First-principles data

When Re2O7 (P212121) is measured, the volume is 14.38 Å³/atom (diffraction). With DFT (r2SCAN), we obtain for dirhenium heptoxide (P2_1/m) a V/N of 15.2 Å³ per atom. Calculations on aluminium diboride (P6/mmm) with DFT-PBEsol yield a V/N of 8.5 Å³ per atom. With DFT (r2SCAN), we obtain for Tl3TeO3F3 (R3m) a V/N of 19.4 Å³ per atom. Calculations on AlLi5H2F6 (P4_332) with DFT (r2SCAN) yield a V/N of 9.5 Å³ per atom. With DFT (r2SCAN), we obtain for BeMg2AsBr3 (P-3m1) a V/N of 23.4 Å³ per atom. Calculations on Cu2TlO4 (I4_1/a) with r2SCAN+U+rVV10 yield a V/N of 10.8 Å³ per atom. With DFT (r2SCAN), we obtain for Mg15O14 (P4/mmm) a V/N of 10.5 Å³ per atom. With r2SCAN+rVV10, we obtain for AlGa2CaAs3 (R3m) a V/N of 22.6 Å³ per atom. Calculations on Ni16GdBa14CsO32 (Pm) with r2SCAN+U yield a V/N of 15.7 Å³ per atom. Calculations on CoMn2Ti3P6O24 (R3) with r2SCAN+U yield a V/N of 12.4 Å³ per atom. In the lab, Cs2O (R-3m) shows a volume of 33.10 Å³/atom (diffraction). Calculations on cesium monoxide (Fd-3m) with r2SCAN+rVV10 yield a V/N of 32.0 Å³ per atom. When InN (P63mc) is measured, the volume is 15.39 Å³/atom (diffraction). With DFT (r2SCAN), we obtain for rock-salt indium mononitride a V/N of 12.6 Å³ per atom. Calculations on AlSiCN (P3m1) with DFT (r2SCAN) yield a V/N of 10.4 Å³ per atom. With r2SCAN+D4, we obtain for TaZrS4 (P2/m) a V/N of 21.3 Å³ per atom. As measured, RbF (Fm-3m) has a volume of 22.43 Å³/atom (diffraction). Calculations on RbF (P63/mmc) with r2SCAN+rVV10 yield a V/N of 21.7 Å³ per atom. Calculations on ZrPt2Sn3 (Pn-3m) with r2SCAN+rVV10 yield a V/N of 21.8 Å³ per atom.